[PBEsol] CsLaO2 (R-3m): total (electronic + ionic) dielectric constant = 24.1
[PET-MAD-S 1.6 (machine-learned potential)] α-titanium, ε_[0001] = -1%, uniaxial: atomic volume = 17.3 Å3/atom [lab value: unstrained Ti (P63/mmc): volume = 17.66 Å³/atom (diffraction)]
[GW (G0W0@r²SCAN)] orthorhombic mercury monoxide, +1% equibiaxial strain in (001): calculated smallest direct gap = 3.070 eV
[PBEsol+DMFT] Y3Rh2Ag (P4/mmm): maximum PM-phase persistent d-shell moment = 0.069 μ_B, largest unscreened (instantaneous) d-shell local moment = 1.190 μ_B, mass enhancement factor = 1.051
[MACE-MPA-0 (machine-learned potential)] Rh4NiAu (No. 123): lowest optical-branch frequency at the BZ center (negative for an imaginary mode) = 67.68 1/cm
[HSE12s] Ti3Cu2NiGaAl2 (Amm2): calculated energy gap = 0.00 eV
[PET-OMAD-S (machine-learned potential)] BiTeO (I4/mmm) (remark: without LO-TO splitting): maximum zone-center phonon frequency (no LO-TO splitting) = 351 1/cm
[r2SCAN] CaYAg2Ge2 (No. 164): DOS near E_F (about ±0.2 eV) = 0.484 states/eV per atom, G_VRH = 40.27 GPa, modulus of elasticity (Hill average) = 100.6 GPa, elastic constant C11 = 155.1 GPa, elastic constant C12 = 53.47 GPa, elastic constant C13 = 37.34 GPa
[HISS+SOC] LuCuGe (No. 186): atomic volume = 17.9 Å3/atom
[vdW-DF2] MoZn2Ga (P4/mmm): K_0 = 100 GPa
[HSE06] In3Ga3As2P4 (Pmm2): calculated smallest direct gap = 1.352 eV, m_h* (harmonic average over directions) = 0.180 m_e
[WC] B1 zirconium(IV) carbide, -3% equibiaxial strain in (110): calculated energy gap = 0.00 eV